When ordered SnS1.5Se0.5 in P3m1 is calculated with PET-OMAD-S+D3(BJ) (machine-learned potential), the volume is 22 Å³/atom.
Experimentally, unstrained LaAlO3 (Pm-3m) has a volume of 11.11 Å³/atom (diffraction). We ran SCAN on cubic perovskite LaAlO3 (under uniaxial strain of +0.8% in the [111] direction) and found that its volume is 11 Å³/atom.
We ran GFN1-xTB (tight binding) on Sn3Ge4Si3 in Cm and found that its volume is 26 Å³/atom.
We ran DFT-PBEsol on Sc2InGaO6 in R3 and found that its volume is 11 Å³/atom.
We ran DFT-PBEsol on V3Ga in Cmmm and found that its volume is 13 Å³/atom.
When Pb3La3TlGa2 in P3 is calculated with PET-OMAD-S (machine-learned potential), the volume is 28 Å³/atom.
We ran DFT-PBEsol on ordered Ge0.9Si0.1 in I-4m2 (biaxially strained by -1.2% in the (001) plane) and found that its volume is 22 Å³/atom.
Experimentally, KTaO3 (Pm-3m) has a volume of 12.69 Å³/atom (298 K, diffraction). We ran PET-OMat-S (machine-learned potential) on KTaO3 in Pm-3m and found that its volume is 13 Å³/atom.
When RuNiSi4 in R-3m is calculated with WC, the volume is 14 Å³/atom.
When B5AlP4As2 in Cm is calculated with GFN1-xTB (tight binding), the volume is 14 Å³/atom.
When rocksalt YBi in Fm-3m is calculated with LAK, the volume is 33 Å³/atom.
When SrFe2Al2O6 in I4cm is calculated with PBE+U, the volume is 15 Å³/atom.